Compound; Symmetry; System; Theory; Volume [Å³ per atom]; measured
tetragonal ZrSi₃O₈; P4̄m2, no. 115; -; PBEsol; 20.0; -
tetragonal Hg₄ZnTe₅; I4̄m2, no. 119; -; PBE; 35.3; -
LiMnSnO4; Pmc21; spins alternating (001) planes; PBEsol; 11.2; -
trigonal RuMo₂Si₆; P3̄m1, no. 164; -; PBEsol; 15.2; -
orthorhombic Sc₂Mo₄Al₃C₃; Cmcm, no. 63; under biaxial strain of +0.8% in the (001) plane; SevenNet-0 (machine-learned potential); 14.5; -
NbPt3S6Se2; P2/m; at 6 GPa; PBE+D3(BJ); 17.0; -
monoclinic Zr₂NbAl₉; C2/m, no. 12; -; r²SCAN; 16.8; -
rhombohedral Ga₆AlP₃As₄; R3m, no. 160; -; GFN1-xTB (tight binding); 23.0; -
CsCl-type NiSi; -; -; SevenNet-0 (machine-learned potential); 11.6; NiSi (Pnma): volume 12.09 Å³/atom (diffraction)
double perovskite Sr₂NiWO₆; I4/m, no. 87; -; PET-OMat-S (machine-learned potential); 12.8; volume 12.22 Å³/atom (diffraction)
orthorhombic InGa₂Sb₃; Imm2, no. 44; -; PBE; 32.1; -
GaAlNP; P3m1; -; r²SCAN; 15.1; -
hexagonal Pt₂Si; P6₃/mmc, no. 194; 16 GPa; PBEsol; 13.5; Pt2Si (I4/mmm) at ambient pressure: volume 15.49 Å³/atom (diffraction)
tetragonal HfZrO₄; P4̄m2, no. 115; 20 GPa; MACE-MPA-0 (machine-learned potential); 10.5; -
MnFe2Co; Cmmm; -; PET-OMat-S (machine-learned potential); 11.3; -
tetragonal TlGaBi₂; P4/mmm, no. 123; 3 GPa; PBE; 27.7; -
Ir2PtNiSi4; Pm; -1% biaxial strain in the (100) plane; AM05; 13.6; -
tetragonal CaAl₂TiO₆; P4/mmm, no. 123; -; r²SCAN; 9.5; -
Ge-I; -; -; r²SCAN; 22.9; volume 22.63 Å³/atom (298 K, diffraction)
TiNbAs2Cl2; P2/m; -; SevenNet-l3i5 (machine-learned potential); 20.8; -
hexagonal Hf₃C₂; P6₃/mmc, no. 194; 3 GPa; SevenNet-0 (machine-learned potential); 15.3; -
monoclinic MgZnO₂; C2/m, no. 12; -; PET-OMAD-S (machine-learned potential); 9.5; -
tetragonal BaCoFeAs₂; I4̄m2, no. 119; under biaxial strain of +1% in the (001) plane; PBEsol; 19.1; -
La2CoO4; I4/mmm; -; PBEsol; 12.8; La2CoO4 (Cmce): volume 13.50 Å³/atom (diffraction)
orthorhombic SnO; Pmn2₁, no. 31; +1% uniaxial strain parallel to [001]; PBE+D3(BJ); 18.8; unstrained SnO (P4/nmm): volume 17.46 Å³/atom (diffraction)
HfZr3C3N; R3m; +1.6% biaxial strain in the (11-20) plane; PBEsol; 12.7; -
RbOs2O6; Fd-3m; -; PET-OMat-S (machine-learned potential); 15.0; volume 14.37 Å³/atom (300 K, diffraction)
cubic NiSi₂; Fm3̄m, no. 225; +2.4% uniaxial strain parallel to [001]; RPBE; 13.7; unstrained NiSi2 (Fm-3m): volume 13.17 Å³/atom (diffraction)
trigonal Cs₂ZrWCl₆; P3̄m1, no. 164; -; PBEsol; 26.7; -
Ag2InGaS4; I-4; at 1 GPa; PBE; 23.3; -
hexagonal InSn₂N; P6₃/mmc, no. 194; -; PBE; 21.5; -
tetragonal Pb₂HfSnO₆; P4/mmm, no. 123; -; PBEsol; 13.7; -